Simulation summary

compound; space group; system; method; calculated energy band gap [eV]; measured
c-ZrO2; -; -; HSEsol; 4.98; band gap = 5.8 eV (cubic fluorite, indirect)
α-berlinite (AlPO4); -; -; HSE06; 7.43; AlPO4 (phase not stated): optical gap = 8.1 eV
NaSbSeTe; -; sheet, -1.2% uniaxial strain along a shortest lattice vector; HSEsol; 0.36; -
ScLuO3; P3m1, No. 156; at the lattice parameters of AlLuO3; HSE06; 5.82; -
Sr2TiSnO6; C2/m; -; PBEsol; 2.64; -
H2SeO4; P212121, No. 19; uniaxially strained by -0.5% along [010]; r2SCAN+D3(BJ); 4.23; -
Mg4TeO7; F-43m; -; PBE0@PBE; 3.16; -
3R-CaSi2; R-3m, No. 166; (0001)-plane biaxial strain: +2.4%, cell clamped out of plane; PW91; 0.00; unstrained CaSi2 (3-layer polytype, R-3m): band gap = 0 eV (metallic, no gap)